Calculations on zircon-type HoPO4 with PBE+D3 yield a bulk modulus B of 150 GPa. When it is measured, the bulk modulus is 152 GPa (zircon, single crystal, 300 K, high-pressure single-crystal XRD).
With PBE0, we obtain for gray tin (Sn) a V/N of 35.0 Å3/atom. When it is measured, the volume is 34.19 Å³/atom (diffraction).
With vdW-DF2, we obtain for Al2Gd [Fd-3m] a V/N of 21.4 Å3/atom.
With revPBE, we obtain for calcite-type FeCO3 a static ε_r of 11.6. Measurements on FeCO3 (R-3c) find a static permittivity of 6.78 (siderite, natural mineral).